r²SCAN run on CoNiCu₂ (P6̄m2) finished: average volume per atom = 11.1 Å^3/atom
r²SCAN run on (120) SrLaRu₂O₆ surface (Pmn2₁) finished: surface energy per unit area = 1.38 J/m^2
HSE06, on the structure from r2SCAN+rVV10, of the electrons alone, at long wavelengths run on 2H-MoSe₂ finished: HSE06 birefringence = 1.414, index of refraction calculated with HSE06 = 3.544 [experimental value: size of the birefringence = 1.44 (layered, uniaxial, at 1550 nm, optically negative, spectroscopic ellipsometry), refractive index = 4.22]
r²SCAN run on (101) Zn₂GeSiAs₄ surface (P222₁) finished: surface energy per unit area = 0.74 J/m^2
r²SCAN run on Sr₄Ti₄O₁₁ (P4/mmm) finished: average volume per atom = 12.6 Å^3/atom
HSE06 run on Ba₄Mg₂B₃C₉O₁₅N₉ (R3) finished: calculated min. direct gap = 5.83 eV, calculated band gap in the presence of spin-orbit coupling = 5.83 eV, crystal density = 3.76 g/cm^3, decomposition energy (negative if stable) = 29 meV/atom
r2SCAN+rVV10 run on Tl₂InTaS₂ (R3m) finished: average volume per atom = 23.6 Å^3/atom
r²SCAN run on (101̄3) Sc₂WC₂N surface (P6₃/mmc) finished: surface energy per unit area = 2.12 J/m^2
r2SCAN+rVV10 run on (110) chalcopyrite AgInS₂ surface finished: VBM depth below vacuum = 6.10 eV
r2SCAN+rVV10 run on Ba₃BeTe₂S₃ (P6₃/mcm) finished: crystal density = 4.77 g/cm^3, E_coh per atom = 4.51 eV atom⁻¹, D(E_F) = 0.117 per eV per atom
G0W0 with spin-orbit coupling run on foordite (SnNb₂O₆) finished: calculated band gap = 3.04 eV [experimental value: optical gap = 2.3 eV (powder, diffuse reflectance)]
linear response in r2SCAN run on VMo (Fd-3m), spin-orbit: if heavy finished: EPC constant λ = 0.39
r2SCAN+rVV10 run on Rb₂(SeH)I (R3m) finished: magnetization M = 0.00 μB/atom
HSE06 run on Ba₂Si₃Te₂O₁₂ (Fdd2) finished: calculated min. direct gap = 4.67 eV, calculated band gap in the presence of spin-orbit coupling = 4.48 eV
r²SCAN run on Cs₂HgCd₂Te₃S (C2), without spin polarization finished: average volume per atom = 37.6 Å^3/atom
r²SCAN run on AlB2-type YbB₂ (remark: the magnetic order is undecided) finished: magnetization M = 0.00 μB/atom
r2SCAN+U run on Hg2Ni3TeO8 (P4332), temperature: 300 finished: four-phonon scattering fraction for heat-carrying modes at room temperature from the Boltzmann transport equation with r2SCAN+U = 14.6 %, phonon mean free path at 50% cumulative lattice thermal conductivity at room temperature (BTE, r2SCAN+U) = 3.1 nm
r²SCAN run on chalcopyrite GaAlAs₂ finished: crystal density = 4.48 g/cm^3, decomposition energy (negative if stable) = 4 meV/atom, E_coh per atom = 3.58 eV atom⁻¹
PBEsol run on ScGeO (P4/nmm) finished: magnetization M = 0.00 μB/atom
SCAN run on LiTcO₂ (R3̄m) finished: magnetization M = 0.00 μB/atom
r2SCAN+D4 run on YHf (P4/nmm) finished: formation energy from the elements = 0.15 eV atom⁻¹
r2SCAN's bands fitted to HSE06's (with spin-orbit coupling) run on Te₈S (C2), temperature: 300, bands: hse06, doping: 19 finished: HSE06+SOC band gap of the bands used (negative for band overlap) = 0.63 eV
HSE06 run on SrMg2P2 (P-3m1) finished: calculated min. direct gap = 2.99 eV, crystal density = 2.85 g/cm^3, decomposition energy (negative if stable) = -123 meV/atom
r²SCAN run on (101) Ni₄BeSi surface (C2/m), without spin polarization finished: E_vac − E_F = 5.10 eV